Simulation summary

Calculations on C22H14N2 (P21/c) (at 3 GPa) with r2SCAN+D3(BJ) yield a lattice constant a of 8.854 Å, a lattice constant b of 4.997 Å, a lattice constant c of 14.56 Å, a density of 1.678 g/cm³, a mean distance to the nearest neighbour of 1.154 Å and a shortest distance from N to its first shell of neighbours of 1.010 Å. In experiments on Sr2MoO4 (I4/mmm), a = 3.92, c = 12.84 Å (K2MgF4 type). With r²SCAN, we obtain for layered perovskite Sr2MoO4 (I4/mmm) a lattice constant a of 3.898 Å, a lattice constant c of 12.96 Å, a density of 5.652 g/cm³, a mean distance to the nearest neighbour of 2.135 Å, a shortest distance from Mo to its first shell of neighbours of 1.949 Å and a longest distance from Mo to its first shell of neighbours of 2.114 Å. Calculations on GeC (P3m1) (P = 20 GPa) with r²SCAN yield a lattice constant a of 3.135 Å, a lattice constant c of 12.84 Å, a density of 6.431 g/cm³, a mean distance to the nearest neighbour of 1.921 Å, a shortest distance from Ge to its first shell of neighbours of 1.920 Å and a longest distance from Ge to its first shell of neighbours of 1.929 Å. Calculations on Gd2NiZn3 (Pmm2) (+0.75% uniaxial strain along [010]) with GGA-PBEsol yield a lattice constant a of 3.460 Å, a lattice constant b of 4.375 Å, a lattice constant c of 7.491 Å, a density of 8.337 g/cm³, a mean distance to the nearest neighbour of 2.636 Å and a shortest distance from Ni to its first shell of neighbours of 2.495 Å. Calculations on intermetallic Cr₃Rh₄ (I4/mmm) ((001) plane strained biaxially by -3%) with r²SCAN yield a lattice constant a of 2.559 Å, a lattice constant c of 26.56 Å, a density of 10.84 g/cm³, a mean distance to the nearest neighbour of 2.550 Å, a shortest distance from Rh to its first shell of neighbours of 2.550 Å and a longest distance from Rh to its first shell of neighbours of 2.788 Å. Calculations on Ca2V2Ni11Pd (I4/mmm) (at 6 GPa) with r²SCAN yield a lattice constant a of 5.186 Å, a lattice constant c of 14.43 Å, a density of 7.991 g/cm³, a mean distance to the nearest neighbour of 2.477 Å, a shortest distance from V to its first shell of neighbours of 2.462 Å and a longest distance from V to its first shell of neighbours of 2.593 Å. With HSE, we obtain for RbNa₅As₂ (rubidium sodium arsenide) (Immm) ((010) plane strained biaxially by -0.5%) a lattice constant a of 4.964 Å, a lattice constant b of 8.961 Å, a lattice constant c of 11.42 Å, a density of 2.289 g/cm³, a mean distance to the nearest neighbour of 3.020 Å and a shortest distance from Rb to its first shell of neighbours of 3.798 Å. Calculations on RbTaF₆ (rubidium tantalum fluoride) (R3̄m) with HSE yield a lattice constant a of 5.705 Å, a lattice constant c of 16.03 Å, a density of 4.193 g/cm³ and a mean distance to the nearest neighbour of 2.074 Å. With r²SCAN, we obtain for PbHfSiO₅ (C2/c) ((100) plane strained biaxially by +0.75%) a lattice constant a of 6.919 Å, a lattice constant b of 9.272 Å, a lattice constant c of 7.549 Å, a density of 7.469 g/cm³, a mean distance to the nearest neighbour of 1.822 Å and a shortest distance from O to its first shell of neighbours of 1.637 Å. Experimentally, unstrained PbS (phase not stated) has a density of 7500 kg/m³ (cubic). Calculations on PbS (lead sulfide) (P6₃mc) ((0001) plane strained biaxially by +2%) with r2SCAN+rVV10 yield a lattice constant a of 4.058 Å, a lattice constant c of 16.66 Å, a density of 6.686 g/cm³, a mean distance to the nearest neighbour of 2.698 Å, a shortest distance from Pb to its first shell of neighbours of 2.697 Å and a longest distance from Pb to its first shell of neighbours of 2.698 Å. In experiments on C4H2N2O4 (P21/c), a = 5.163 Å (single crystal, 293 K, single-crystal X-ray diffraction, on the paper's own axes). Calculations on C4H2N2O4 (P21/c) with r2SCAN+D3(BJ) yield a lattice constant a of 4.999 Å, a lattice constant b of 8.576 Å, a lattice constant c of 6.427 Å, a density of 2.052 g/cm³, a mean distance to the nearest neighbour of 1.150 Å and a β of the conventional cell of 123.4 °. In the lab, CuFeO2 (C2/m) shows b = 3.04 Å (4 K, neutron powder diffraction, on the paper's own axes). In the lab, unstrained CuFeO2 (delafossite, R-3m) shows a density of 5.41 g/cm³ (natural mineral). Calculations on CuFeO₂ (copper iron oxide) (C2/m) ((001) plane strained biaxially by +1.2%) with GGA-PBEsol yield a lattice constant a of 5.347 Å, a lattice constant b of 2.944 Å, a lattice constant c of 5.931 Å, a density of 5.654 g/cm³, a mean distance to the nearest neighbour of 1.857 Å and a shortest distance from O to its first shell of neighbours of 1.813 Å.